According to rVV10, Ni2CuS6 in C2/m has a calculated VBM–CBM gap of 0.0 eV.
At the MS0 level, Cs4CdSc2Cl12 in R-3m shows a calculated VBM–CBM gap of 4.2 eV.
According to GW (G0W0 from PBEsol), cubic Hf3N4 in I-43d (-1.5% biaxial strain in the (110) plane) has a calculated VBM–CBM gap of 1.6 eV. Experiment gives unstrained Hf3N4 (cubic Th3P4 type, I-43d) a band gap of 1.8 eV (nearly direct; spectroscopy combined with theory, soft X-ray spectroscopy).
According to DFT-r2SCAN, CuInSeS in Cc, No. 9 has a calculated VBM–CBM gap of 0.2 eV. When CuInSeS (alloy, I-42d) is measured, the band gap is 1.2 eV.
According to DFT-HSE06, In2ZrCl6 in P-3m1, No. 164 has a calculated VBM–CBM gap of 3.5 eV.
At the HSE06@PBE level, HfZrO4 in P-4m2, No. 115 (+2.4% equibiaxial strain in (001)) shows a calculated VBM–CBM gap of 5.8 eV.
At the DFT-PBEsol level, Ba2Pd4As3Sb in P-4m2, No. 115 shows a calculated VBM–CBM gap of 0.0 eV.
At the HISS level, NiS2 in P6_3mc, No. 186 (uniaxially strained by -3.6% along [11-20], zero transverse strain) shows a calculated VBM–CBM gap of 0.0 eV. Experimentally, unstrained NiS2 (vaesite, Pa-3) has a band gap of 0.27 eV (300 K, approximate value).